Experimentally, GeP (C2/m) has a band gap of 0.9 eV.
Task: estimate the HSE06 with spin-orbit coupling result for monoclinic germanium phosphide (geometry from r2SCAN plus rVV10 nonlocal correlation).
Answer: calculated band gap 1.11 eV

When Gd3Ga5O12 (Ia-3d) is measured, the band gap is 5.66 eV (single crystal, spectroscopic ellipsometry and transmittance).
Q: What does CAM-B3LYP give for GGG (gadolinium gallium garnet) (single point on the r2SCAN geometry)?
A: The calculated band gap is 8.34 eV.

As measured, CdSnP2 (I-42d) has a band gap of 1.17 eV (chalcopyrite).
Q: What does HSE06, changed by as much as spin-orbit coupling changes the semilocal one give for chalcopyrite CdSnP2 (I-42d) (on the r2SCAN+rVV10 structure)?
A: The calculated band gap is 1.20 eV.

Q: What does HSE06 give for Bi3(TeO6)(BO3) (P63) (single point on the r2SCAN geometry)?
A: The calculated band gap is 4.03 eV.

Measurements on KInSe2 (C2/c) find an optical gap of 2.71 eV (at an unstated temperature, from a Tauc plot of absorption, on a film).
Task: estimate the G0W0 from HSE06 result for potassium indium selenide (KInSe2) (C2/c) (geometry from r2SCAN plus rVV10 nonlocal correlation).
Answer: calculated band gap 3.31 eV

When ZnSb (Pbca) is measured, the band gap is 0.5 eV.
Task: estimate the HSE06 result for orthorhombic ZnSb (Pbca) (on the r2SCAN structure).
Answer: calculated band gap 0.59 eV

Task: estimate the r²SCAN0 result for Ba2ZnWO6 (Fm-3m).
Answer: calculated band gap 5.65 eV

In the lab, Eu3S4 (I-43d) shows an optical gap of 1.7 eV (Th3P4 type, optical absorption edge).
Q: What does PBE0 give for Eu3S4 (I-43d)?
A: The calculated band gap is 0.00 eV.

Experiment gives Zn2GeO4 (R-3) a band gap of 4.4 eV (powder, diffuse reflectance).
Task: estimate the HISS result for rhombohedral zinc germanate (single point on the r2SCAN geometry).
Answer: calculated band gap 5.09 eV

Q: What does HSE06+D3 give for langasite-type STGS?
A: The calculated band gap is 5.94 eV.

In the lab, Y2O3 (Ia-3) shows a band gap of 5.6 eV (approximate).
Task: estimate the HSE06 result for cubic yttrium oxide.
Answer: calculated band gap 5.69 eV

Experimentally, Cu2CdGeS4 (Pmn21) has a band gap of 2.05 eV (orthorhombic wurtzite-like, quoted from earlier experiment).
Q: What does HSE06 give for orthorhombic copper cadmium germanium sulfide?
A: The calculated band gap is 1.72 eV.

Task: estimate the HSE06 with spin-orbit coupling result for KBOC (R3m) (single point on the r2SCAN geometry).
Answer: calculated band gap 6.91 eV

In experiments on CdSiAs2 (I-42d), the band gap is 1.55 eV (chalcopyrite, 298 K, direct).
Q: What does an optimally tuned hybrid with spin-orbit coupling give for chalcopyrite CdSiAs2 (I-42d) (on the r2SCAN structure)?
A: The calculated band gap is 1.41 eV.

Q: What does revPBE+D3 give for covellite copper(II) sulfide (P63/mmc)?
A: The calculated band gap is 0.00 eV.

In the lab, RbI (Fm-3m) shows a band gap of 6.1 eV (rocksalt).
Task: estimate the B3LYP result for rock-salt rubidium iodide (Fm-3m).
Answer: calculated band gap 5.01 eV